Simulation summary

Q: What does DFT-r2SCAN give for In2O3 (#194) (P = 4 GPa)?
A: The atomic volume is 13.1 Å^3/atom.
In experiments on In2O3 (R-3c) at ambient pressure, the volume is 12.61 Å³/atom (diffraction).

Q: What does DFT-r2SCAN give for Sc2Fe3Ir (R-3m) (remark: doubtful)?
A: The bulk modulus K is 144 GPa.

Q: What does DFT-HSE06 give for Al4SbP3 (#4)?
A: The mean distance d_avg of the 4 nearest atoms from the P site is 2.417 Å.

Q: What does DFT-PBEsol give for Ti2ZrAl5 (I4/mmm)?
A: The atomic volume is 16.4 Å^3/atom.

Q: What does r2SCAN-L give for cotunnite-type PbBr2 (Pnma) (at 2 GPa)?
A: The calculated minimum direct band gap is 3.504 eV.
When PbBr2 (Pnma) at ambient pressure is measured, the optical gap is 3.97 eV (8 K, polarized reflectance).

Task: estimate the DFT-HSE06 result for SnTiSiGeO7 (#1) (using the SnHfSiGeO7 cell parameters).
Answer: lowest optical-branch frequency at the BZ center (negative for an imaginary mode) 72.47 cm^-1

Task: estimate the DFT-r2SCAN result for Al2NP (#156).
Answer: formation energy from the elements -0.84 eV per atom

Q: What does MACE-MPA-0 (machine-learned potential) give for Co2Al3 (#164)?
A: The atomic volume is 13.7 Å^3/atom.

Task: estimate the PET-OMat-S (machine-learned potential) result for Hg2Zn3S2Te3 (#160) (biaxially strained by +1% in the (10-10) plane) (remark: without LO-TO splitting).
Answer: highest Γ-point phonon frequency 293 cm^-1

Q: What does DFT-PBEsol give for ZrRu3B (Pm-3m)?
A: The mean density of states in a window of roughly ±0.2 eV centred on EF is 0.539 states/eV per atom, the Hill-averaged shear modulus GH is 152.7 GPa, the Young's modulus E in the Hill approximation is 382.4 GPa, the elastic stiffness c11 is 509.8 GPa, the elastic stiffness c12 is 131.2 GPa and the elastic stiffness c44 is 132.2 GPa.

Task: estimate the PET-OMAD-S (machine-learned potential) result for InGa3PSb3 (#156) (uniaxial strain ∥ [1-100]: -3%, transverse dimensions constant) (remark: without LO-TO splitting).
Answer: highest Γ-point phonon frequency 312 cm^-1

Q: What does DFT (LDA) give for HfTi2C (#65) (using the HfTi2O cell parameters)?
A: The mean density of states in a window of roughly ±0.2 eV centred on EF is 0.831 states/eV per atom and the average Fermi velocity is 2.987 10⁵ m/s.

Task: estimate the PET-OMat-S (machine-learned potential) result for MnCo2FeN (#123).
Answer: lowest optical-branch frequency at the BZ center (negative for an imaginary mode) 115.5 cm^-1

Task: estimate the DFT (LDA) result for Fe6Co4MnNi (#12).
Answer: mean density of states in a window of roughly ±0.4 eV centred on EF 1.119 states/eV per atom, spin polarization near the Fermi level -30.83 % and maximum local spin moment 2.608 μB

Task: estimate the DFT-PBEsol result for TiVGe (I4/mmm).
Answer: elastic stiffness c33 325.2 GPa, elastic stiffness c44 85.44 GPa, orientationally averaged unscreened plasma frequency 3.784 eV, unscreened plasma energy in the basal plane 3.977 eV, ħω_p,c 3.363 eV and ⟨ρλ⟩ (orientational average) 13.94 10⁻¹⁶ Ω m²

Q: What does PET-OMAD-S (machine-learned potential) give for CsLiZnO2 (#119)?
A: The lowest optical-branch frequency at the BZ center (negative for an imaginary mode) is 11.92 cm^-1.

Q: What does DFT-HSE06 give for Cu3BS4 (#121) (remark: without LO-TO splitting)?
A: The highest Γ-point phonon frequency is 652 cm^-1.

Q: What does DFT-HSE06 give for Cu2CdSiSe3Te (Cm)?
A: The calculated band-gap energy is 1.39 eV.

Task: estimate the DFT-r2SCAN result for HgZnSn2Sb4 (#82) (remark: without LO-TO splitting).
Answer: highest Γ-point phonon frequency 187 cm^-1

Task: estimate the DFT (LDA) result for TiRu2In (#225).
Answer: formation energy from the elements -0.33 eV per atom

Q: What does DFT-PBEsol give for SiGa (#38)?
A: The mean density of states in a window of roughly ±0.2 eV centred on EF is 0.416 states/eV per atom.

Task: estimate the DFT-r2SCAN result for Co2Pt2CuAl (#99).
Answer: mass per unit volume 12.79 g/cc, average nearest-neighbour interatomic distance 2.553 Å, lattice parameter a 2.743 Å, length of lattice vector c 10.33 Å and mean distance d_avg of the 12 nearest atoms from the Cu site 2.648 Å

Q: What does HLE16 give for chalcopyrite BeGeN2?
A: The calculated minimum direct band gap is 4.124 eV.
Experiment gives BeGeN2 (Pmc21) a band gap of 4.9 eV (powder, diffuse reflectance).

Q: What does DFT-PBEsol give for Hf2NbN2 (R3m)?
A: The mean density of states in a window of roughly ±0.2 eV centred on EF is 0.443 states/eV per atom, the orientationally averaged unscreened plasma frequency is 2.774 eV, the unscreened plasma energy in the basal plane is 2.836 eV, the ħω_p,c is 2.647 eV, the ⟨ρλ⟩ (orientational average) is 20.10 10⁻¹⁶ Ω m² and the in-plane ρλ product is 19.55 10⁻¹⁶ Ω m².

Task: estimate the PET-OMat-S (machine-learned potential) result for KCu2SbSe4 (#121).
Answer: formation energy from the elements -0.33 eV per atom

Q: What does rev-vdW-DF2 give for Ba2CaWO6 (#12) (uniaxial strain ∥ [001]: +2%, transverse dimensions constant)?
A: The calculated minimum direct band gap is 2.888 eV.
In the lab, unstrained Ba2CaWO6 (I4/m) shows an optical gap of 3.6 eV (at room temperature, from the onset of optical absorption).

Task: estimate the DFT-HSE06 result for CdBe3S3Se (Pmm2) (+3% uniaxial strain along [100]).
Answer: lowest optical-branch frequency at the BZ center (negative for an imaginary mode) 71.89 cm^-1

Q: What does LMBJ give for Rb2K2Na4SeS3 (#107)?
A: The conduction-band effective mass is 0.42 mₑ.

Q: What does PET-OMAD-S (machine-learned potential) give for CrVO4-type TlPO4 (remark: without LO-TO splitting)?
A: The highest Γ-point phonon frequency is 1055 cm^-1.

Q: What does MS-B86bl give for Cu2Zn3 (#166)?
A: The mean density of states in a window of roughly ±0.2 eV centred on EF is 0.205 states/eV per atom.

Task: estimate the HSE12+SOC result for Ba2ZnGe (#225).
Answer: atomic volume 33.5 Å^3/atom

Task: estimate the DFT-PBEsol result for TiNb2Sn (#40).
Answer: atomic volume 17.9 Å^3/atom